Simulation summary

Calculations on CuAuBa2P2 [P-6m2] with r2SCAN meta-GGA yield a volumetric mass density of 6.697 g/cm³, a mean nearest-neighbour distance of 2.781 Å, a lattice constant a of 4.316 Å, a length of lattice vector c of 9.178 Å and an avg. NN distance at the Au site (3 neighbors) of 2.492 Å.
Calculations on L12 Pt3Cr [Pm-3m] (under biaxial strain of -0.75% in the (001) plane) with BEEF-vdW (remark: without LO-TO splitting) yield a highest optical phonon frequency at Γ of 194 cm⁻¹.
Calculations on Al2GaBN4 [I-42m] with LC-ωPBE yield a calculated bandgap energy of 9.5 eV.
With r²SCAN+SOC, we obtain for Mo2O3 [R-3c] ([11-20] axis strained uniaxially by +1.5%) a volume per atom of 11 Å³/atom.
With PET-OMAD-S (machine-learned potential), we obtain for ordered Si0.5Ge0.5 [P-3m1] an enthalpy of formation of 0.0 eV/atom.
With vdW-DF2, we obtain for NbLi3O4 [I4/mmm] a volume per atom of 10 Å³/atom. Experiment gives NbLi3O4 (C2/m) a volume of 9.48 Å³/atom (300 K, diffraction).
With HSE12s, we obtain for CaAuH3 [R3m] a volume per atom of 13 Å³/atom.
With LC-ωPBE, we obtain for ordered PbSe0.25Te0.75 [P4/mmm] (under biaxial strain of +1.5% in the (110) plane) a calculated lowest direct band-gap energy E_dir of 4.734 eV.
Calculations on TlLaNa2I6 [R3] (pressure: 3 GPa) with r²SCAN+D4 yield a calculated bandgap energy of 3.1 eV.
With rev-vdW-DF2, we obtain for epsilon-InSe [P-6m2] a calculated lowest direct band-gap energy E_dir of 0.150 eV. As measured, InSe (P-6m2) has a band gap of 1.31 eV (4 K, near-band-edge photoluminescence peak).
With HSE06 hybrid DFT, we obtain for CuVN [P4/nmm] (pressure: 12 GPa) (remark: without LO-TO splitting) a highest optical phonon frequency at Γ of 606 cm⁻¹.
Calculations on InScDy2O [P4/mmm] with HSEsol yield a volume per atom of 20 Å³/atom.